First-principles data

* delta-TiH2 in Fm-3m, V substituting for Ti, 1 in 8: PBE length of lattice vector a 4.396 Å, average distance from the dopant site to its 8 nearest neighbors 1.853 Å, relative change in mean atomic volume -1.773 %
* As1 Ga5 P2 Sb2 in R3m, rhombohedral: PBEsol length of lattice vector a 4.070 Å, cell length c 49.94 Å
* Rh3 Ru7 in P-6m2, hexagonal, Pt incorporated on the Rh sublattice (Pt$_{\mathrm{Rh}}$) (next to 12 Rh), x_Pt = 16.7%: PBEsol length of lattice vector a 2.695 Å, cell length c 21.43 Å, average distance from the dopant site to its 12 nearest neighbors 2.738 Å, relative change in mean atomic volume 0.568 %
* ScZnAlO4 in R3m, under -3% of biaxial strain in the (0001) plane (on the ordered crystal's own axes): PBEsol length of lattice vector a 3.118 Å, cell length c 25.87 Å
* Hf2TiC3 in P-3m1: r²SCAN length of lattice vector a 3.215 Å, cell length c 7.847 Å
* Ni1 Pt1 Si1 in F-43m, cubic: PBE length of lattice vector a 5.552 Å, theoretical density 10.94 g/cc, mean distance to the closest neighbouring atom 2.404 Å, minimum nearest-neighbour distance 2.404 Å
* niobium arsenide in I4$_1$md, tetragonal: PBE length of lattice vector a 3.471 Å, cell length c 11.74 Å, theoretical density 7.882 g/cc, mean distance to the closest neighbouring atom 2.629 Å, minimum nearest-neighbour distance 2.629 Å [experiment: a = 3.453, c = 11.672 Å, density = 7.93 g/cm³ (tetragonal)]
* Ag1 Bi1 O1 Te1 in P4/nmm, tetragonal: PBEsol length of lattice vector a 4.063 Å, cell length c 9.953 Å, theoretical density 9.305 g/cc, mean distance to the closest neighbouring atom 2.613 Å, minimum nearest-neighbour distance 2.362 Å
* ordered W$_{0.5}$Mo$_{0.5}$Si$_2$ in P2, monoclinic, vanadium incorporated on the W sublattice (site 2 of 3), 1/6 substitution: PBEsol length of lattice vector a 4.584 Å, b-axis lattice constant 6.547 Å, cell length c 7.944 Å, average distance from the dopant site to its 10 nearest neighbors 2.578 Å, relative change in mean atomic volume -0.522 %
* C2 Hf1 Si1 in R3m, rhombohedral, Bi incorporated on the Hf sublattice (Bi$_{\mathrm{Hf}}$), biaxially strained by +2.25% in the ordered crystal's own (0001) plane, 1 out of 7: PBE length of lattice vector a 3.384 Å, cell length c 16.80 Å, average distance from the dopant site to its 4 nearest neighbors 2.297 Å, relative change in mean atomic volume 1.266 %
* S1 Se1 Sn1 in P2/m, monoclinic, Te incorporated on the Se sublattice (Te$_{\mathrm{Se}}$), 1/8 substitution: r2SCAN+D3(BJ) length of lattice vector a 6.182 Å, b-axis lattice constant 3.764 Å, cell length c 6.499 Å, average distance from the dopant site to its 3 nearest neighbors 2.866 Å, relative change in mean atomic volume 2.002 %
* Cl8 Ta1 Y1 in P2, monoclinic: PBE+D3(BJ) length of lattice vector a 6.233 Å, b-axis lattice constant 7.428 Å, cell length c 6.247 Å, theoretical density 3.290 g/cc, mean distance to the closest neighbouring atom 2.388 Å, β angle of the conventional unit cell 105.0 degrees
* NbRu3 in P4/mmm, Cu substituting for Ru (site 2 of 2), under -1.6% of biaxial strain in the (001) plane, 8.33% Cu: PBEsol length of lattice vector a 3.788 Å, cell length c 3.899 Å, average distance from the dopant site to its 12 nearest neighbors 2.706 Å, relative change in mean atomic volume -0.577 %
* ZrTi2SnTe8 in P2/m: PBE+D3(BJ) length of lattice vector a 6.373 Å, b-axis lattice constant 7.819 Å, cell length c 6.763 Å
* ordered Ge$_{0.5}$Si$_{0.5}$O$_2$ in I4$_1$md, tetragonal, Sb incorporated on the Ge sublattice (Sb$_{\mathrm{Ge}}$), 1/6 substitution: PBEsol length of lattice vector a 6.170 Å, cell length c 5.663 Å, average distance from the dopant site to its 6 nearest neighbors 2.032 Å, relative change in mean atomic volume 4.049 %
* In3 P2 Sb1 in P3m1, trigonal, Se incorporated on the Sb sublattice (Se$_{\mathrm{Sb}}$), 1/4 substitution: r²SCAN length of lattice vector a 4.323 Å, cell length c 10.60 Å, average distance from the dopant site to its 4 nearest neighbors 2.758 Å, relative change in mean atomic volume -0.533 %